formula, space group, case, experimental value, method, remark, result
CaRh2B2, No. 70, -, -, r2SCAN+rVV10, -, formation energy from the elements -0.68 eV atom⁻¹
Ta17Se3S4, No. 12, -, -, DFT (r2SCAN), -, formation energy from the elements -0.51 eV atom⁻¹
CdGa2GeAs4, I-42m, -, -, "a learned potential, on slabs that it relaxed and DFT didn't", -, "area-weighted surface energy of the Wulff shape (MLIP-relaxed slabs, no DFT relaxation) 0.82 J/m²; fractional contribution of the dominant facet family to the Wulff surface area, using MLFF-relaxed rather than DFT-relaxed slabs 45 %; Wulff shape flatness (MLIP-relaxed slabs, no DFT relaxation) 1.01; equilibrium morphology elongation (slabs optimised with an ML potential, not with DFT) 1; equilibrium morphology sphericity (slabs optimised by ML potential, not by DFT) 0.95"
Sr2Pt2Al, Fdd2, -, -, DFT (r2SCAN), -, mean atomic volume 24.1 Å³/atom
PdPt2Sn3S3, Pca21, -, -, hybrid DFT (HSE06), -, calculated band gap 0.78 eV
Ta4H3, No. 220, -, -, r2SCAN+rVV10, -, magnetization M 0.00 μB per atom
SmRuGe, No. 129, (001) facet, -, DFT (r2SCAN), -, specific surface energy 0.61 J/m²
CoIr3Ga2Al2, No. 224, -, -, DFT (r2SCAN), -, calculated band gap 0.00 eV
Cs3YAs2, No. 72, (010) facet, -, DFT (r2SCAN), -, ionisation energy 1.64 eV
Ge2Sb, No. 166, spin polarization neglected, -, optB86b-vdW, -, crystal density 5.41 g/cm3; N(E_F) 0.105 per eV per atom
MgSe2, No. 58, (101) facet, -, DFT (r2SCAN), -, specific surface energy 0.34 J/m²
Au2Al3Sn, No. 166, -, -, DFT (r2SCAN), -, crystal density 8.26 g/cm3; E_hull (compound itself excluded from the hull) 41 meV atom⁻¹; E_coh 3.83 eV atom⁻¹; N(E_F) 0.34 per eV per atom
Pr3SbSe3, No. 214, -, -, r2SCAN+rVV10, 4f moments left out, magnetization M 0.00 μB per atom
OsSeS, No. 198, -, -, hybrid DFT (HSE06), -, calculated band gap 0.88 eV
KBeAs, No. 129, -, -, HSE06+D3, -, calculated band gap 1.65 eV
BiZnO3, No. 146, (0001) facet, -, DFT (r2SCAN), -, specific surface energy 0.53 J/m²
GeSiSe4, I-4, -, -, r2SCAN+rVV10, -, magnetization M 0.00 μB per atom
Dy5Os2O12, C2/m, neutral O vacancy, -, DFT (r2SCAN), 4f moments left out, total magnetic moment difference (cell with one vacancy minus perfect cell) 0.00 μ_B
Li8Ga, No. 139, (101) facet, -, DFT (r2SCAN), -, specific surface energy 0.56 J/m²
PbCoMnF6, No. 146, (01-15) facet, -, DFT (r2SCAN), -, specific surface energy 0.47 J/m²
HgO, Pnma, -, band gap 1.9 eV (powder), hybrid DFT (HSE06), -, calculated band gap 2.86 eV
Ca4SnAs4, No. 19, -, -, DFT (r2SCAN), -, crystal density 4.11 g/cm3; E_hull (compound itself excluded from the hull) 16 meV atom⁻¹; E_coh 3.69 eV atom⁻¹
BaCuGeN, No. 129, -, -, DFT (PBEsol), -, mean atomic volume 18.6 Å³/atom
PbSeO4, No. 88, (114) facet, -, DFT (r2SCAN), -, specific surface energy 0.42 J/m²